DFT results

[DFT (LDA)] MoTe2, two-dimensional (2D) nanosheet (remark: without LO-TO splitting): highest zone-center phonon frequency = 300 cm-1
[DFT-PBE] ordered Ba0.5Sr0.5ZrO3 in Amm2, +4.5% biaxial strain in the (001) plane, other dimensions held (remark: doubtful): hole mass (harmonic mean over directions) = 1.526 m_e
[DFT-PBE] Nb2CN in Pmm2, +2% biaxial strain in the (100) plane, other dimensions held: mean distance to the nearest neighbour = 2.269 Å, shortest distance from N to its first shell of neighbours = 2.279 Å, longest distance from N to its first shell of neighbours = 2.299 Å
[DFT (LDA)] MoSeTe in Imm2, Imm2 order with 65% unlike pairs (remark: doubtful: it includes the strain energy of another functional's geometry): energy relative to the C2/m order = -0.997 meV/atom
[GW (G0W0@PBEsol)] Zr2Co2BiSb in R3m: calculated smallest direct gap = 1.248 eV
[DFT-PBEsol] PbF2 in Fm-3m (remark: doubtful): hole mass (harmonic mean over directions) = 4.591 m_e
[DFT-PBE] cubic perovskite KNiF3 in Pm-3m, +1.5% biaxial strain in the (001) plane, other dimensions held (remark: not the ground state): net magnetic moment = 0.4 μB/atom
[PBE+D3(BJ)] ordered Bi2Se1.5Te1.5 in Pm, +1% biaxial strain in the (001) plane: volume = 31 Å³/atom
[RPBE] beta-Si3N4, -2.4% biaxial strain in the (0001) plane, other dimensions held: calculated smallest direct gap = 4.488 eV; vs lab value: unstrained Si3N4 (Fd-3m): band gap 5.05 eV
[DFT (r2SCAN)] AlNbO4 in P-4m2 (remark: doubtful): mean electron effective mass = 0.77 m_e
[SCAN] LaScO3 in R-3c: volume = 13 Å³/atom; vs lab value: LaScO3 (Pnma): volume 13.31 Å³/atom (diffraction)
[PBE+U] Mg3FeCr8O16 in Cm: net magnetic moment = 0.1 μB/atom
[DFT-PBEsol] GeSi2P4 in P2_1/m, +2.4% biaxial strain in the (100) plane: lattice constant a = 9.522 Å, lattice constant b = 3.804 Å, lattice constant c = 10.06 Å, density = 2.673 g/cm³, mean distance to the nearest neighbour = 2.273 Å, shortest distance from P to its first shell of neighbours = 2.227 Å
[DFT-PBE] Li3CaMnP3 in R-3: volume = 18 Å³/atom
[DFT (r2SCAN)] InBN2 in P3m1, on the lattice of GaBN2: lowest optical phonon at the zone centre (negative if imaginary) = 162.4 cm⁻¹
[RPBE] HfN in P6_3mc: volume = 15 Å³/atom; vs lab value: HfN (Fm-3m): volume 11.53 Å³/atom (diffraction)